Simulation summary

| formula | symmetry | system | functional | result | experiment |
|---|---|---|---|---|---|
| delafossite CuRhO2 | - | - | PBEsol | lowest optical-branch frequency at the BZ center (negative for an imaginary mode) 136.9 cm⁻¹; directionally averaged lattice thermal conductivity κL at 300 K 64.12 W/(m·K); κL perpendicular to c at 300 K 66.27 W/(m·K); κL along the c axis at 300 K 59.83 W/(m·K); mean phonon thermal conductivity κph at 300 K, excluding phonon-isotope scattering 65.64 W/(m·K) | - |
| Nb3Sb | Pm-3n | -2.4% uniaxial strain along [001] | PBEsol | atomic volume 17.7 Å³/atom | unstrained Nb3Sb (Pm-3n): volume = 18.19 Å³/atom (diffraction) |
| body-centered cubic Mo | - | at 10 GPa | PBEsol | atomic volume 14.8 Å³/atom | Mo (Im-3m) at ambient pressure: volume = 15.58 Å³/atom (diffraction) |
| TiNi2Pt | Fm-3m | - | EAM (force field) | atomic volume 13.2 Å³/atom | - |
| NaHF2 | R-3m | - | HSE06@PBE | calculated band-gap energy 9.15 eV | - |
| Ta3Ru2Ti | P4/mmm | - | MACE-MPA-0 (machine-learned potential) | elastic modulus C44 75.56 GPa; Poisson's ratio from the Hill-averaged bulk and shear moduli 0.366 | - |
| cubic CdTe | - | +2% biaxial strain in the (001) plane | PET-OMAD-S (machine-learned potential) | elastic strain energy 3.240 meV per atom; mean in-plane stress (negative in compression) 0.772 GPa | - |
| cubic SrF2 | Fm-3m | - | PBEsol | conduction-band effective mass 0.51 mₑ | - |
| wurtzite AlN | - | +4.5% biaxial strain in the (0001) plane | HSE06@PBE | calculated Eg^dir 4.573 eV | unstrained AlN (2H, P63mc): band gap = 6.2 eV (300 K) |
| NaZnAs | P4/nmm | - | PBEsol | lowest optical-branch frequency at the BZ center (negative for an imaginary mode) 51.07 cm⁻¹; directionally averaged lattice thermal conductivity κL at 300 K 2.571 W/(m·K); κL perpendicular to c at 300 K 3.063 W/(m·K); κL along the c axis at 300 K 1.586 W/(m·K); mean phonon thermal conductivity κph at 300 K, excluding phonon-isotope scattering 2.583 W/(m·K) | - |
| Ta2Si | I4/mcm | at 12 GPa | r2SCAN | atomic volume 15.3 Å³/atom | - |
| ZrHfN2 | R-3m | on the lattice of ZrTiN2 | PBEsol | ⟨dNN⟩ 2.183 angstrom; average distance from the Hf site to its 6 nearest neighbors 2.170 angstrom | - |
| TiAgCuW | P4mm | - | PBEsol | basal-plane ρλ 7.495 10⁻¹⁶ Ω m²; bulk resistivity × MFP, c direction 18.13 10⁻¹⁶ Ω m² | - |
| C15 LuNi2 | - | - | r2SCAN | atomic volume 14.3 Å³/atom | volume = 14.69 Å³/atom (diffraction) |
| zinc-blende ZnTe | - | - | Stillinger-Weber (force field) | atomic volume 28.4 Å³/atom | volume = 28.22 Å³/atom (diffraction) |
| beta-NaN3 | - | at 3 GPa | HSE06@PBE | calculated Eg^dir 5.667 eV | - |